Computed values

Measurements on CuGaS2 (I-42d) find a bulk modulus of 96 GPa. At the HSE06 level, chalcopyrite CuGaS₂ shows an incompressibility of 79 GPa.
At the r2SCAN level, tetragonal CsAuCl₃ perovskite (space group I4/mmm) shows a formation energy of -1.3 eV per atom.